First-principles data

Ti5Sb3P (space group P63/mcm) was studied in r²SCAN, where its theoretical band-gap energy (incl. SOC) equals 0.00 eV.

Pt5Ti3 (space group Ibam) was studied in r²SCAN, where its DOS at EF with SOC equals 0.55 per eV per atom and its cohesive energy per atom with spin-orbit coupling (SOC) equals 5.96 eV atom⁻¹.

LiTaTe3O12 (space group P1) was studied in r2SCAN + spin-orbit coupling, where its spin-splitting energy ΔE (VB) equals 1 meV and its SOC-induced conduction-band spin splitting equals 0.00 meV.

Within r²SCAN, Ag3(PF6)Br2 (space group C2/m) is found to have a principal component of the electric field gradient at the phosphorus site of -0.49 ×10²¹ V/m², a ηQ(P) of 0.28, a principal component of the electric field gradient at the bromine site of 15.5 ×10²¹ V/m², a ηQ(Br) of 0.11, an absolute value of eQV_zz/h at the bromine nucleus of 116 MHz and a Br NQR frequency ν_NQR (highest line) of 58.0 MHz.

Fe2Ge3 (space group R-3c) was studied in r²SCAN, where its ΔEf equals 0.20 eV atom⁻¹.

Within r²SCAN, RhDy2Si3 (space group P63/mmc) is found to have a L* of 75, an a* coordinate in CIELAB color space of 1, a colour coordinate b* of 4 and a CIELAB chroma C* of 4.

KRb5I6 (space group C2/m) was studied in r2SCAN+rVV10, where its electron effective mass along [001] equals 0.34 mₑ, its electron effective mass perpendicular to the bc plane equals 0.34 mₑ and its conduction-band effective mass along b equals 0.35 mₑ.

Sn2Pt2Y (space group P4/nmm) was studied in r²SCAN, where its ΔEf equals -0.83 eV atom⁻¹.

Within r2SCAN+rVV10, C14H8AgN3O3 (space group P-1) is found to have an effective mass of electrons of 1.40 mₑ.

Ba2RhZn3 (space group Fmmm) was studied in r²SCAN, where its Ba 5d projected DOS at the Fermi level (states/eV per Ba atom) equals 0.90, its Rh 4d projected DOS at the Fermi level (states/eV per Rh atom) equals 0.49 and its Zn 3d projected DOS at the Fermi level (states/eV per Zn atom) equals 0.009.

Na2TlCrBr6 (space group R3) was studied in r2SCAN + spin-orbit coupling, where its Cr orbital magnetic moment (spin quantization axis along c) equals 0.010 μB and its orbital magnetic moment of chromium with spins along the a axis equals 0.012 μB.

Within r2SCAN+rVV10, BaKI2Br (space group Cmcm) is found to have an absolute value of eQV_zz/h at the barium nucleus of 23.6 MHz, a Ba NQR frequency ν_NQR (highest line) of 12.3 MHz, a principal component of the electric field gradient at the iodine site of -7.51 ×10²¹ V/m², a ηQ(I) of 0.12, an absolute value of eQV_zz/h at the iodine nucleus of 125 MHz and an I NQR frequency ν_NQR (highest line) of 37.4 MHz.

Within r²SCAN, Np3MnNa4N8 (space group P-1) is found to have a net spin moment of 0.38 μB/atom.

Within r2SCAN+rVV10, C12H8CoN4 (space group C2/c) is found to have a bulk modulus B0 of 21 GPa.

Sn2PdFeNb2 (space group I-42d) was studied in r²SCAN, where its first-order pressure coefficient of the electronic gap equals 4.6 meV/GPa, its theoretical dE_g/d ln V equals -0.73 eV, its theoretical change in the smallest direct energy gap per unit volumetric strain equals -0.72 eV and its bulk modulus equals 160 GPa.

Co3SnN (space group Fd-3m) was studied in r²SCAN, where its net spin moment equals 0.00 μB/atom.

Within r2SCAN shifted to the HSE06 gap + spin-orbit coupling, InBiF4 (space group I41/amd) is found to have a n(0) of 2.01, an electronic dielectric constant of 4.04, a refractive index at 589 nm of 2.16, a double refraction at long wavelengths of 0.004, a birefringence value (Δn) at λ = 589 nm of 0.001 and a direct optical absorption onset E_onset at 1 μm⁻¹ of 2.50 eV.

Within r2SCAN+rVV10, PbNaCsCl6 (space group P312) is found to have a mean Bader charge on cesium atoms of 0.90 e, a mean Bader charge on sodium atoms of 0.88 e, a mean Bader charge on lead atoms of 1.78 e and a mean Bader charge on chlorine atoms of -0.59 e.

Within r²SCAN, Zn2RuLa2 (space group C2/m) is found to have a second-order elastic constant C46 of -9.9 GPa.

Within r²SCAN, Pt2PdCa5 (space group I4/mcm) (remark: metallic, and in good metals electrons carry most of the heat) is found to have a bulk modulus divided by modulus of rigidity of 2.42, a longitudinal sound velocity of 3.58 km s⁻¹, a transverse wave speed cT of 1.85 km s⁻¹, an average sound velocity of 2.07 km s⁻¹, a Debye temperature TD of 209 K and a minimum lattice thermal conductivity of 0.46 W/m-K.

Within HSE06, YIrPtSi2 (space group P4/nmm) is found to have a theoretical E_gap of 0.00 eV.

YbNaCs2I6 (space group Fm-3m) was studied in HSE06, where its theoretical direct band gap equals 1.46 eV.

Cu3YBa2O6F (space group Pmmm) was studied in r2SCAN+U, where its theoretical direct band gap equals 1.22 eV.

Pt2Ca5Ge (space group I4/mcm) was studied in r²SCAN, where its L* equals 75, its a* coordinate in CIELAB color space equals 4, its colour coordinate b* equals 1 and its CIELAB chroma C* equals 5.

Sn2Ag2ScLa (space group P3m1) was studied in r²SCAN, where its imaginary part of the dielectric constant due to interband transitions at 0.5 eV equals 16, its imaginary part of the dielectric constant due to interband transitions at 0.75 eV equals 18, its imaginary part of the dielectric constant due to interband transitions at 1 eV equals 19, its imaginary part of the dielectric constant due to interband transitions at 1.25 eV equals 31, its imaginary part of the dielectric constant due to interband transitions at 1.5 eV equals 29 and its imaginary part of the dielectric constant due to interband transitions at 2 eV equals 20.

Within r²SCAN, IrMg3La3 (space group Fd-3m) is found to have a n(La 5d) per atom summed over filled states of 2.3, a DOS-weighted average of E − EF over occupied La 5d states of -1.76 eV, a n(La 4f) per atom summed over filled states of 0.2, a DOS-weighted average of E − EF over occupied La 4f states of -1.93 eV, a n(Ir 5d) per atom summed over filled states of 7.9 and a DOS-weighted average of E − EF over occupied Ir 5d states of -2.97 eV.

Ga3AgPt4La2 (space group P-4m2) was studied in r²SCAN, where its L* equals 74, its a* coordinate in CIELAB color space equals 7, its colour coordinate b* equals 7 and its CIELAB chroma C* equals 10.

Within r2SCAN+rVV10, C10H12O4S (space group P21) is found to have an effective mass of electrons of 5.20 mₑ.

YScO2Te (space group P21/m) was studied in r2SCAN shifted to the HSE06 gap, where its RI (589 nm, ⊥ bc plane) equals 2.52, its real part of the refractive index for E ∥ b at 589 nm equals 2.57 and its c-axis refractive index at 589 nm equals 2.73.

CdKRb2H5 (space group I4/mcm) was studied in r²SCAN, where its ΔEf equals -0.24 eV atom⁻¹.

PtPdMg4La2 (space group Amm2) was studied in r²SCAN, where its imaginary part of the dielectric constant due to interband transitions at 0.5 eV equals 59, its imaginary part of the dielectric constant due to interband transitions at 0.75 eV equals 45, its imaginary part of the dielectric constant due to interband transitions at 1 eV equals 32, its imaginary part of the dielectric constant due to interband transitions at 1.25 eV equals 24, its imaginary part of the dielectric constant due to interband transitions at 1.5 eV equals 24 and its imaginary part of the dielectric constant due to interband transitions at 2 eV equals 21.

hafnium titanate (space group P21212) was studied in r²SCAN, where its bulk modulus B0 equals 219 GPa. In experiments on HfTiO4 (columbite-type (alpha-PbO2), disordered cations, Pbcn), the bulk modulus is 147 GPa (ceramic, 300 K, high-pressure x-ray diffraction).